First-principles data

Calculations on Rh₃Zr₂Y₂ (R3̄m) (ε_biax = +1% in the (0001) plane) with PBEsol yield a volume of 20.7 Å^3/atom.
Calculations on InCoTiHf (P4mm) (ε_[110] = -1%, uniaxial) with SOGGA yield a computed energy gap of 0.00 eV.
Calculations on W₆Mo (C2/m) (pressure: 3 GPa) with WC yield a density of states N(E) averaged over approximately E_F ± 0.2 eV of 0.488 states/eV per atom.
With HSE06, we obtain for PdCs₂F₃Br (Amm2) (ε_biax = -2.25% in the (001) plane) a cell length a of 4.075 Å, a b-axis length of 10.46 Å, a c-axis length of 8.810 Å, a theoretical density of 4.501 g/cc, an average nearest-neighbor distance ⟨d_NN⟩ of 2.343 Å and a d_min(Pd–first shell) of 1.968 Å.
With PBEsol, we obtain for TaTiLuO₆ (P3̄1c) a ΔH_f of -3.24 eV/atom.
Calculations on MoCrV₂ (P4/mmm) with PBEsol yield a density of states N(E) averaged over approximately E_F ± 0.2 eV of 0.820 states/eV per atom, a mean magnitude of the group velocity on the Fermi surface of 5.232 10⁵ m/s, an arithmetic mean of the Voigt and Reuss shear moduli of 73.00 GPa, a polycrystalline Young's modulus (Hill) of 198.7 GPa, an elastic constant C11 of 331.0 GPa and an elastic constant C12 of 228.5 GPa.
Calculations on GaAlAu₂Ba (Pmm2) (under +1.2% shear between [010] and [001]) with PBEsol yield a density of states N(E) averaged over approximately E_F ± 0.2 eV of 0.580 states/eV per atom, an E_strain of 0.235 meV/atom and a shear stress of 0.285 GPa.
With rVV10, we obtain for C6H2B2Cl2Se4 (P-1) a volume of 18.7 Å^3/atom.
Calculations on ilmenite CdTiO3 (R-3) with MACE-MPA-0 (machine-learned potential) yield a volume of 12.2 Å^3/atom. When it is measured, the volume is 11.85 Å³/atom (diffraction).
With PBEsol, we obtain for LaMoSbO6 (P312) (remark: without LO-TO splitting) an ω_max(Γ) of 708 cm⁻¹.
With HISS, we obtain for C₆H₄N₂O₄ (P2₁/c) (pressure: 1.5 GPa) a computed minimum vertical band gap of 3.674 eV.
With sX-LDA, we obtain for TiMgSi₂O₇ (C2) a computed minimum vertical band gap of 5.115 eV and an optical transition energy (median) of 11.56 eV.
Calculations on Al₂Au₂Mg₂Sr (R3̄m) with rSCAN yield a density of states N(E) averaged over approximately E_F ± 0.2 eV of 0.504 states/eV per atom.
Calculations on MoTaTe₄ (Amm2) with r2SCAN+rVV10 yield a density of states N(E) averaged over approximately E_F ± 0.2 eV of 0.526 states/eV per atom.
Calculations on Ti2FePt (P4/mmm) with WC yield a ΔH_f of -0.65 eV/atom.
With r2SCAN+D3(BJ), we obtain for MoWNbSe₆ (Cm) (pressure: 1 GPa) a distance from Mo to its farthest first-shell neighbor of 2.540 Å and a volume change of -2.126 %.
With HSE06, we obtain for Ga₄Au₃NiCa₂ (P4̄m2) a density of states N(E) averaged over approximately E_F ± 0.2 eV of 0.357 states/eV per atom.
Calculations on Sc₂GeTe₄ (Fd3̄m) with GAM yield a direction-averaged hole mass m_h (harmonic mean) of 0.348 m_e, an arithmetic mean of the Voigt and Reuss shear moduli of 8.85 GPa, a polycrystalline Young's modulus (Hill) of 24.44 GPa, an elastic constant C11 of 46.71 GPa and an elastic constant C12 of 27.72 GPa.
With SevenNet-0 (machine-learned potential), we obtain for Mg2Zr2Sc (I4/mmm) (remark: doubtful: it relaxed to a cell whose proportions differ from the given one's by over 8%) a ΔH_f of 0.06 eV/atom.
Calculations on VZrHf₂N₄ (Pmmm) with HISS yield a net magnetic moment μ of 0.28 μ_B/atom.
Calculations on Cu₂CaGeSe₄ (I4̄) with optB88-vdW yield an electron band mass of 0.12 m_e.
With PBEsol, we obtain for anti-CdI2-type ditantalum carbide (remark: doubtful: two programs disagree under PBEsol) a reflectivity R(λ = 589 nm) of 47.44 %, an imaginary part of the refractive index at 589 nm of 2.550 and an imaginary part of the refractive index at 193 nm of 2.053.
Calculations on Sc4Ir3 (R-3m) (-1% uniaxial strain along [11-20]) with PET-OMat-S (machine-learned potential) yield a volume of 18.9 Å^3/atom.
With SevenNet-l3i5 (machine-learned potential), we obtain for Au5Si (C2/m) a compression modulus of 100 GPa.